First-principles data

| crystal | space group | system | method | volume [Å³/atom] | experiment |
|---|---|---|---|---|---|
| rhombohedral MoNb6N7 | R-3m | - | PBEsol | 10.4 | - |
| GeWO5 | I4mm | at 3 GPa | PBE | 16.1 | - |
| Ta2WN3 | P-62m | - | PET-OMAD-S (machine-learned potential) | 11.1 | - |
| trigonal Zn2SeS | P3m1 | P3m1 atomic arrangement with 25% mixed pairs | MACE-MPA-0 (machine-learned potential) | 22.0 | - |
| tetragonal PtCu | P4/mmm | - | PBEsol | 13.3 | - |
| orthorhombic TaW4Mo3 | Cmmm | - | PBEsol | 15.7 | - |
| C15 CaAl2 | Fd-3m | +2% biaxial strain in the (001) plane | PBEsol | 21.5 | unstrained CaAl2 (Fd-3m): volume 21.49 Å³/atom (diffraction) |
| Ga2AlN3 | P3m1 | -1.5% uniaxial strain along [11-20] | LDA | 10.7 | - |
| L12 Fe3Pt | Pm-3m | - | EAM (force field) | 11.9 | volume 14.49 Å³/atom (diffraction) |
| ZnSiN2 | R3m | +1.2% biaxial strain in the (0001) plane | LDA | 10.4 | - |
| rock-salt PbTe | Fm-3m | +1% biaxial strain in the (001) plane | PBE | 36.0 | unstrained PbTe (Fm-3m): volume 33.36 Å³/atom (120 K, diffraction) |
| tetragonal Sr3Ti2ZrO9 | P4/mmm | at 2 GPa | PET-MAD-S 1.6 (machine-learned potential) | 12.6 | - |